First-principles data

GGA-PBE predicts that LaFe2P2 [I4/mmm] has a crystal density of 6.526 g/cc, a mean nearest-neighbor separation of 2.392 angstrom, a lattice constant a of 3.817 angstrom, a c lattice constant of 10.92 angstrom and an average of the 4 shortest interatomic distances from the Fe site of 2.201 angstrom. As measured, it has a = 3.838, c = 11.006 Å (295 K).

DFT-LDA gives HgZn3Te4 [Amm2] a reciprocal of the direction-averaged inverse hole effective mass of 0.126 m₀.